Simulation summary

CrCo2 (Cmcm), +2% biaxial strain in the (001) plane, other dimensions held by r2SCAN-L => mean density of states in a window of roughly ±0.2 eV centred on E<sub>F</sub> 1.198 states/eV per atom
LiGeP (R3m) by PBEsol (remark: doubtful: the gap is so narrow that the bands may be inverted) => conduction-band effective mass 0.29 m_e
TaTi<sub>5</sub> (P-62m) by SevenNet-0 (machine-learned potential) => V/N 18 Å3/atom
Ni<sub>7</sub>Rh<sub>3</sub> (C2/m), (100) in-plane biaxial strain of -2% by MACE-MPA-0 (machine-learned potential) => strain energy per atom 12.15 meV/atom, half-trace of the in-plane stress tensor (compression negative) -8.218 GPa
VCa<sub>2</sub>O<sub>4</sub> (I-42d), spins antiparallel between neighbouring (001) planes by HSE06 => calculated band gap E<sub>g</sub> 2.9 eV
Y<sub>5</sub>CsS<sub>8</sub> (C2/m) by r2SCAN (remark: doubtful) => directional harmonic mean hole mass ⟨1/m<sub>h</sub>*⟩⁻¹ 0.643 m_e
Ga4TeSeS2, 2D sheet, -0.75% uniaxial strain along a shortest lattice vector by PBEsol (remark: doubtful) => ionization energy 5.5 eV
Ag<sub>3</sub>Sr (P6<sub>3</sub>/mmc) by r2SCAN+SOC (remark: doubtful) => mean density of states in a window of roughly ±0.2 eV centred on E<sub>F</sub> 0.303 states/eV per atom
Al<sub>2</sub>Au<sub>2</sub>GeO<sub>6</sub> (C2/m) by HSE06 => calculated band gap E<sub>g</sub> 1.9 eV
CuPd<sub>5</sub> (P4/mmm) by EV93 => mean density of states in a window of roughly ±0.2 eV centred on E<sub>F</sub> 1.725 states/eV per atom
Mn<sub>3</sub>Se<sub>4</sub> (Fd-3m) by r2SCAN => bulk modulus K 60 GPa
NpCs<sub>2</sub>Cl<sub>6</sub> (Fm-3m) by PBEsol => formation energy -1.9 eV atom⁻¹; vs measured: NpCs2Cl6 (P-3m1): formation enthalpy = -1976 kJ/mol (298.15 K, selected value of the NEA critical review)
In3Ga4AlP8 (Pm), +4.5% shear strain between [100] and [010] by HSE06@PBE => calculated band gap E<sub>g</sub> 1.7 eV
Ga<sub>2</sub>Zn<sub>3</sub>Se<sub>6</sub> (R3) by LDA (VWN) => conduction-band effective mass 0.12 m_e
CaMgPH (R-3m), -1% biaxial strain in the (0001) plane by PBEsol => directional harmonic mean hole mass ⟨1/m<sub>h</sub>*⟩⁻¹ 0.350 m_e, strain energy per atom 1.594 meV/atom, half-trace of the in-plane stress tensor (compression negative) -1.353 GPa
Ti<sub>2</sub>VS<sub>2</sub>Se<sub>4</sub> (P3m1) by v2-sregTM => magnetic moment per atom 0.1 μ_B/atom
Zn<sub>2</sub>Ag<sub>3</sub>F<sub>7</sub> (I4/mmm), at a pressure of 16 GPa by PBEsol => V/N 11 Å3/atom
SnSi<sub>5</sub>N<sub>8</sub> (I-4) by PBEsol => conduction-band effective mass 0.39 m_e
Re<sub>2</sub>Nb<sub>2</sub>S<sub>7</sub>Te (Pm) by HISS => conduction-band effective mass 0.77 m_e
Cd4AsSe2I (Aem2) by B1WC => calculated band gap E<sub>g</sub> 0.8 eV
C<sub>2</sub>H<sub>9</sub>N<sub>11</sub>O<sub>8</sub> (C2/c), at a pressure of 2 GPa by r2SCAN+D3(BJ) (remark: without LO-TO splitting) => highest optical phonon frequency at Γ 3622 cm⁻¹
NiRh<sub>4</sub>La<sub>2</sub>As<sub>3</sub> (P-4m2) by HSE06 (remark: doubtful: it includes the strain energy of another functional's geometry) => formation energy -1.1 eV atom⁻¹
Cr<sub>2</sub>GaNaO<sub>8</sub> (C2/m), (100) in-plane biaxial strain of +1.2% by r2SCAN => strain energy per atom 1.236 meV/atom, half-trace of the in-plane stress tensor (compression negative) 1.420 GPa
Sn<sub>2</sub>Pd<sub>9</sub>Hf (P4/mmm) by LDA => mean density of states in a window of roughly ±0.4 eV centred on E<sub>F</sub> 0.277 states/eV per atom
IrVGe (P-42m), constrained to the TaIrGe lattice by PET-OMat-S (machine-learned potential) => elastic stiffness coefficient c<sub>44</sub> 49.81 GPa, Voigt-Reuss-Hill Poisson ratio ν<sub>VRH</sub> 0.301, longitudinal acoustic velocity (polycrystalline average) 4.229 km/s, isotropic aggregate V<sub>S</sub> 2.255 km/s, elastic Debye temperature θ<sub>D</sub> 282.8 K
Ir<sub>6</sub>TaHf<sub>2</sub>Sc<sub>3</sub> (Cmmm) by SevenNet-l3i5 (machine-learned potential) => V/N 17 Å3/atom
MoNb<sub>4</sub>Hf<sub>4</sub> (I4/mmm), constrained to the Ta<sub>4</sub>Nb<sub>4</sub>Mo lattice by r2SCAN => mean distance to the closest neighbouring atom 2.748 angstrom, average of the 14 shortest interatomic distances from the Hf site 3.052 angstrom
γ-CsPbI3 (Pnma), +1.5% biaxial strain in the (001) plane by SevenNet-0 (machine-learned potential) => V/N 50 Å3/atom; vs measured: unstrained CsPbI3 (Pnma): volume = 44.39 Å³/atom (293 K, diffraction)
Pt2TeSe (P4/mmm) by sX-LDA => calculated band gap E<sub>g</sub> 0.0 eV
Ag6InGe (Fmmm) by BEEF-vdW => formation energy 0.0 eV atom⁻¹
Ga<sub>2</sub>Al<sub>2</sub>Co<sub>3</sub>Mn (P4mm) by PBEsol => mean density of states in a window of roughly ±0.4 eV centred on E<sub>F</sub> 0.520 states/eV per atom, near-E<sub>F</sub> spin polarization -6.06 %, largest on-site spin moment 2.292 μ_B, total energy with respect to the P4/mmm configuration with 8% unlike-atom pairs -11.39 meV/atom
Ti<sub>2</sub>Br<sub>5</sub>F (Amm2) by HSE06+D3 => ρ 3.715 g/cm3, mean distance to the closest neighbouring atom 2.345 angstrom, lattice parameter along the a axis 5.727 angstrom, unit-cell edge length b 12.03 angstrom, cell length c 6.670 angstrom, average of the 2 shortest interatomic distances from the F site 2.023 angstrom